At the HSE06 level, KLiO in F-43m shows a theoretical smallest direct gap of 3.892 eV.
According to TPSS, ordered Zr0.25Hf0.75O2 in P2/m has a theoretical smallest direct gap of 4.019 eV.
At the PBE level, 3C-silicon carbide in F-43m (P = 6 GPa) shows a theoretical smallest direct gap of 4.554 eV. Measurements on SiC (cubic, F-43m) at ambient pressure find a smallest direct gap of 6.0 eV (300 K).
According to HSE06@PBE, In2Al3NP4 in Cm ((010) in-plane biaxial strain of +2%) has a theoretical smallest direct gap of 1.129 eV.
At the HSE06@PBE level, Sn2OF2 in C2/m (uniaxial strain ∥ [001]: -2.25%, transverse dimensions constant) shows a theoretical smallest direct gap of 3.271 eV.
At the HSEsol level, delafossite ScAgO2 shows a theoretical smallest direct gap of 4.018 eV.
According to LDA, Sn4S3Se in Imm2 has a theoretical smallest direct gap of 0.413 eV. In experiments on SnS0.75Se0.25 (alloy, orthorhombic, Pnma), the smallest direct gap is 1.2 eV (film, UV-Vis transmission).
According to PBE+D3(BJ), ordered AlSe0.75S0.25 in P3m1 has a theoretical smallest direct gap of 2.207 eV.
According to B3LYP, SnSi2Ge3 in P3m1 (-0.5% uniaxial strain parallel to [0001]) has a theoretical smallest direct gap of 1.030 eV.
At the GW (G₀W₀@LDA) level, Sn2S3Se in P3m1 (+1% biaxial strain in the (0001) plane, other dimensions held) shows a theoretical smallest direct gap of 1.390 eV.
According to r2SCAN, Zr3TiO6Se2 in Pm (at 3 GPa) has a theoretical smallest direct gap of 1.378 eV.
According to PBE, rubidium chloride in Pm-3m (under biaxial strain of +1% in the (110) plane, other dimensions fixed) has a theoretical smallest direct gap of 5.131 eV. When unstrained RbCl (NaCl structure, Fm-3m) is measured, the band gap is 8.5 eV.
According to HSE06@PBE, ordered Hf0.5Zr0.5SnS4 in P3m1 ((0001) in-plane biaxial strain of -0.8%) has a theoretical smallest direct gap of 2.515 eV.
At the HSE06@PBE level, wurtzite AlN in P63mc (+0.5% uniaxial strain along [1-100]) shows a theoretical smallest direct gap of 5.500 eV. Experiment gives unstrained AlN (hexagonal, P63mc) a band gap of 6.0 eV.
According to HSE06, hexagonal lanthanum chloride in P63/m has a theoretical smallest direct gap of 5.709 eV. Experimentally, it has a band gap of 7.0 eV.
At the HSE06@PBE level, gamma-Si3N4 in Fd-3m (-1.2% biaxial strain in the (001) plane) shows a theoretical smallest direct gap of 4.686 eV. In the lab, unstrained Si3N4 (Fd-3m) shows a band gap of 5.05 eV.